Simulation summary

Compound; Symmetry; Case; Theory; Remark; Result; experiment
In2Ga3PSb4; R3m; -3% biaxial strain in the (10-10) plane, other dimensions held; WC; doubtful: the k-mesh, or the interpolation on it, may be too coarse; density of states within about 0.2 eV of the Fermi level 0.075 states/eV per atom; -
ZrZn3; Pm-3m, #221; -; LDA; -; "density of states within about 0.2 eV of the Fermi level 0.637 states/eV per atom; mean Fermi velocity 4.324 10⁵ m/s"; -
Ca2FeO3Cl; -; sheet, -1% biaxial strain in its plane; r2SCAN; -; "density of states within about 0.2 eV of the Fermi level 0.131 states/eV per atom; spin polarisation near the Fermi level -49.90 %; largest spin moment on one atom 3.887 μB"; -
SrGa2Al2; Imm2, #44; -; r2SCAN+D3(BJ); -; density of states within about 0.2 eV of the Fermi level 0.195 states/eV per atom; -
Ta; Im-3m, #229; under uniaxial strain of +2.4% in the [110] direction, other dimensions fixed; PBE; -; "density of states within about 0.2 eV of the Fermi level 1.396 states/eV per atom; mean Fermi velocity 5.657 10⁵ m/s; energy relative to the unstrained cell 9.108 meV/atom; uniaxial stress, positive in tension 6.495 GPa"; -
TaRe2Mo2P5; Amm2, #38; under an applied pressure of 7.5 GPa; rSCAN; -; density of states within about 0.2 eV of the Fermi level 0.453 states/eV per atom; -
VMoSeTe3; -; 2D sheet; PBEsol; -; "density of states within about 0.2 eV of the Fermi level 0.561 states/eV per atom; spin polarisation near the Fermi level -26.47 %; largest spin moment on one atom 0.645 μB"; -
MoTaTe4; P-6m2; +2% biaxial strain in the (0001) plane; LDA+SOC; -; density of states within about 0.2 eV of the Fermi level 0.478 states/eV per atom; -
CuIn2GeO6; P-6m2, #187; -; r2SCAN; -; "density of states within about 0.2 eV of the Fermi level 0.080 states/eV per atom; spin polarisation near the Fermi level -48.27 %; largest spin moment on one atom 0.734 μB"; -
Sc2V2PtCu; P4/mmm, #123; under an applied pressure of 12 GPa; PBEsol; -; density of states within about 0.2 eV of the Fermi level 0.869 states/eV per atom; -
Sn2S3Te; -; 2D sheet, in the W2S3Te lattice; r2SCAN; doubtful: the cells may differ in a second way, such as a distortion that only some of them made, so their differences needn't come from the stated change; density of states within about 0.2 eV of the Fermi level 0.308 states/eV per atom; -
La2IrCuSb4; P-4m2; -; PBE+SOC; -; density of states within about 0.2 eV of the Fermi level 0.667 states/eV per atom; -
Ti2Fe4SnC; P4/mmm; -; LDA (VWN); doubtful; density of states within about 0.2 eV of the Fermi level 0.331 states/eV per atom; -
CoNi2Cu3; Cm, #8; -; PBEsol; -; "density of states within about 0.2 eV of the Fermi level 1.315 states/eV per atom; spin polarisation near the Fermi level -71.80 %; largest spin moment on one atom 1.600 μB"; -
CrSnF6; R-3, #148; in the CuSnF6 lattice; LDA; -; "density of states within about 0.2 eV of the Fermi level 0.485 states/eV per atom; spin polarisation near the Fermi level 11.13 %; largest spin moment on one atom 2.808 μB"; -
FeCo2Pt; Pmm2, #25; [010] axis strained uniaxially by +2.4%; AM05; -; "density of states within about 0.2 eV of the Fermi level 0.944 states/eV per atom; spin polarisation near the Fermi level -58.04 %; largest spin moment on one atom 2.752 μB"; -
SrFeCO2; P4/mmm, #123; under uniaxial strain of -4.5% in the [001] direction, other dimensions fixed; PBEsol; -; "density of states within about 0.2 eV of the Fermi level 0.347 states/eV per atom; spin polarisation near the Fermi level -7.44 %; largest spin moment on one atom 1.717 μB; uniaxial stress, positive in tension -22.93 GPa"; -
Ni2PI; P-6m2, #187; -; r2SCAN; -; "density of states within about 0.2 eV of the Fermi level 0.773 states/eV per atom; mean Fermi velocity 3.488 10⁵ m/s"; -
NiCu2Hg; P4/mmm, #123; -; r2SCAN; -; "density of states within about 0.2 eV of the Fermi level 0.296 states/eV per atom; mean Fermi velocity 5.810 10⁵ m/s"; -
alpha-Sn; -; -; PBE; -; "density of states within about 0.2 eV of the Fermi level 0.083 states/eV per atom; shear modulus (Hill average) 20.57 GPa; Young's modulus (Hill average) 51.88 GPa; elastic constant C11 55.45 GPa; elastic constant C12 26.55 GPa; elastic constant C44 26.07 GPa"; "C11 69 GPa (gray tin, 300 K), C12 29.3 GPa (inelastic neutron scattering), C44 36.2 GPa (gray tin, 300 K); Sn (I41/amd): shear modulus 18 GPa, Young's modulus 49.9 GPa (cast)"
CoAl4; I4/m, #87; [001] axis strained uniaxially by -0.8%; PBEsol; -; "density of states within about 0.2 eV of the Fermi level 0.481 states/eV per atom; energy relative to the unstrained cell 0.428 meV/atom; uniaxial stress, positive in tension -1.198 GPa"; -
Fe5Pd4Pt; P4/mmm; -; optB88-vdW; -; "density of states within about 0.2 eV of the Fermi level 0.647 states/eV per atom; spin polarisation near the Fermi level -57.27 %; largest spin moment on one atom 2.879 μB"; -
Cd2NF; P-3m1, #164; -; r2SCAN; -; "density of states within about 0.2 eV of the Fermi level 0.179 states/eV per atom; mean Fermi velocity 2.080 10⁵ m/s"; -
AuGaO2; P3m1, #156; in the AuAlO2 lattice; PBE; doubtful; density of states within about 0.2 eV of the Fermi level 0.256 states/eV per atom; -
WRu; P-6m2, #187; -; vdW-DF-C09; -; "density of states within about 0.2 eV of the Fermi level 0.797 states/eV per atom; mean Fermi velocity 5.167 10⁵ m/s; shear modulus (Hill average) 130.9 GPa; Young's modulus (Hill average) 347.1 GPa; elastic constant C11 508.1 GPa; elastic constant C12 284.9 GPa"; -
PtPd3Ni2Si3; Amm2; +2% uniaxial strain along [100]; MS2; -; density of states within about 0.2 eV of the Fermi level 0.215 states/eV per atom; -
Pb2BiTaO6; P4/mmm, #123; under an applied pressure of 3 GPa; revTPSS; -; density of states within about 0.2 eV of the Fermi level 0.177 states/eV per atom; -
TaMoS2Se2; P3m1, #156; -; LDA+SOC; -; density of states within about 0.2 eV of the Fermi level 0.409 states/eV per atom; -
Ni3Cu3In2; R3m, #160; under an applied pressure of 3 GPa; rVV10; -; density of states within about 0.2 eV of the Fermi level 0.522 states/eV per atom; -
PdNiSi2; Pmn21, #31; in the PdNiGe2 lattice; rSCAN; -; density of states within about 0.2 eV of the Fermi level 0.260 states/eV per atom; -
SnGe; P63/mmc, #194; -; PBE; doubtful; density of states within about 0.2 eV of the Fermi level 0.495 states/eV per atom; -
TaVC2; P-6m2; -; WC; -; "density of states within about 0.2 eV of the Fermi level 0.567 states/eV per atom; mean Fermi velocity 4.457 10⁵ m/s"; -